How well do first-principles methods describe C7H9NO (Pc)?

### Volume
| source | value | notes |
|---|---|---|
| measured | 8.97 Å³/atom | 105 K, diffraction |
| r²SCAN+rVV10 | 8.43 Å³/atom | calculated |